Within DFT-PBEsol, wurtzite ZnO (P63mc) (at 7.5 GPa) is found to have a cell parameter a of 3.188 Å, a c-axis lattice parameter of 5.144 Å, a D_calc of 5.968 g/cm^3, an average nearest-neighbor distance of 1.943 Å, a minimum first-shell distance around O of 1.943 Å and a d_max from O to its first coordination shell of 1.950 Å. Measurements on ZnO (P63mc) at ambient pressure find a = 3.252, c = 5.203 Å. Measurements on ZnO (zincite, P63mc) at ambient pressure find a density of 5.6 g/cm³ (synthetic). Within DFT-PBEsol, Be1 S2 Zn1 (R3m, #160) (ε_[0001] = +1%, uniaxial) is found to have a cell parameter a of 3.599 Å, a c-axis lattice parameter of 17.94 Å, a D_calc of 3.428 g/cm^3, an average nearest-neighbor distance of 2.158 Å, a minimum first-shell distance around Be of 2.090 Å and a d_max from Be to its first coordination shell of 2.178 Å. Within DFT-PBEsol, Al3 Co1 Cu1 (P3m1, #156) is found to have a cell parameter a of 4.037 Å, a c-axis lattice parameter of 4.895 Å, a D_calc of 4.889 g/cm^3 and an average nearest-neighbor distance of 2.411 Å. C2 Si1 Ti1 (P-4m2, #115) ((110) plane strained biaxially by -3%) was studied in DFT-PBEsol, where its cell parameter a equals 3.178 Å, its c-axis lattice parameter equals 8.951 Å, its D_calc equals 3.679 g/cm^3, its average nearest-neighbor distance equals 1.922 Å, its minimum first-shell distance around Si equals 1.883 Å and its d_max from Si to its first coordination shell equals 1.909 Å. Within DFT-PBEsol, zinc-blende indium phosphide (ε_[111] = -1.5%, uniaxial) is found to have a cell parameter a of 5.859 Å, a D_calc of 4.816 g/cm^3, an average nearest-neighbor distance of 2.528 Å, a minimum first-shell distance around P of 2.528 Å, a d_max from P to its first coordination shell of 2.540 Å and a mean transverse normal strain of 0.363 %. When unstrained InP (F-43m) is measured, the density is 4.787 g/cm³ (300 K). When unstrained InP (cubic, F-43m) is measured, a = 5.869 Å. 2H-tin disulfide (under an applied pressure of 0.5 GPa) was studied in PBE+D3(BJ), where its cell parameter a equals 3.661 Å, its c-axis lattice parameter equals 5.706 Å, its D_calc equals 4.584 g/cm^3, its average nearest-neighbor distance equals 2.579 Å, its minimum first-shell distance around Sn equals 2.579 Å and its d_max from Sn to its first coordination shell equals 2.579 Å. When SnS2 (P-3m1) at ambient pressure is measured, a = 3.649 Å (powder X-ray diffraction). When SnS2 (berndtite, P-3m1) at ambient pressure is measured, the density is 4.5 g/cm³ (synthetic). Within DFT-PBEsol, LiNbO3-type lithium tantalate is found to have a cell parameter a of 5.144 Å, a c-axis lattice parameter of 13.78 Å, a D_calc of 7.442 g/cm^3 and an average nearest-neighbor distance of 1.945 Å. Measurements on it find a = 5.155, c = 13.784 Å (undoped, melt Li/Ta 0.951, powder X-ray diffraction) and a density of 7.45 g/cm³ (3m, single crystal). NiCuAl3 (P3m1) was studied in DFT-PBEsol, where its cell parameter a equals 4.061 Å, its c-axis lattice parameter equals 4.881 Å, its D_calc equals 4.840 g/cm^3 and its average nearest-neighbor distance equals 2.424 Å. KLaS2 (potassium lanthanum sulfide) (R-3m, #166) was studied in DFT-PBEsol, where its cell parameter a equals 4.242 Å, its c-axis lattice parameter equals 21.66 Å, its D_calc equals 3.574 g/cm^3 and its average nearest-neighbor distance equals 2.966 Å. In the lab, it shows a = 4.264 Å (α-NaFeO2 type, X-ray diffraction). Within DFT-PBEsol, defect chalcopyrite cadmium aluminum selenide is found to have a cell parameter a of 5.743 Å, a c-axis lattice parameter of 10.74 Å, a D_calc of 4.522 g/cm^3, an average nearest-neighbor distance of 2.440 Å and an average bond length from Al to its 4 closest atoms of 2.407 Å. As measured, it has a = 5.747, c = 10.68 Å (defect chalcopyrite, 298 K) and a density of 4.54 g/cm³ (defect chalcopyrite). In4 P3 Sb1 (I-42m, #121) was studied in DFT-PBEsol, where its cell parameter a equals 6.041 Å, its c-axis lattice parameter equals 12.04 Å, its D_calc equals 5.094 g/cm^3 and its average nearest-neighbor distance equals 2.581 Å. Ga1 In1 N2 (R-3m, #166) ((0001) plane strained biaxially by -3%) was studied in DFT-PBEsol, where its cell parameter a equals 3.044 Å, its c-axis lattice parameter equals 15.68 Å, its D_calc equals 8.414 g/cm^3, its average nearest-neighbor distance equals 2.153 Å, its minimum first-shell distance around Ga equals 2.114 Å and its d_max from Ga to its first coordination shell equals 2.114 Å. B2NAs (P-4m2) (+2% biaxial strain in the (001) plane) was studied in DFT (r2SCAN), where its cell parameter a equals 3.051 Å, its c-axis lattice parameter equals 4.241 Å, its D_calc equals 4.650 g/cm^3, its average nearest-neighbor distance equals 1.806 Å, its minimum first-shell distance around As equals 1.987 Å and its d_max from As to its first coordination shell equals 1.987 Å. Within DFT-PBEsol, C15 ZrZn2 (Fd-3m) is found to have a cell parameter a of 7.279 Å, a D_calc of 7.647 g/cm^3 and an average nearest-neighbor distance of 2.722 Å. Experiment gives ZrZn2 (Fd-3m) a = 7.396 Å (C15 Cu2Mg type) and a density of 7.16 g/cm³ (cubic). calcite (calcium carbonate) was studied in DFT-PBEsol, where its cell parameter a equals 4.994 Å, its c-axis lattice parameter equals 16.88 Å, its D_calc equals 2.736 g/cm^3, its average nearest-neighbor distance equals 1.503 Å and its average bond length from Ca to its 6 closest atoms equals 2.347 Å. Measurements on CaCO3 (R-3c) find a = 4.99, c = 17.04 Å (calcite) and a density of 2.7 g/cm³ (calcite). Cd2 S1 Te1 (P3m1, #156) was studied in DFT-PBEsol, where its cell parameter a equals 4.351 Å, its c-axis lattice parameter equals 7.147 Å, its D_calc equals 5.448 g/cm^3 and its average nearest-neighbor distance equals 2.600 Å.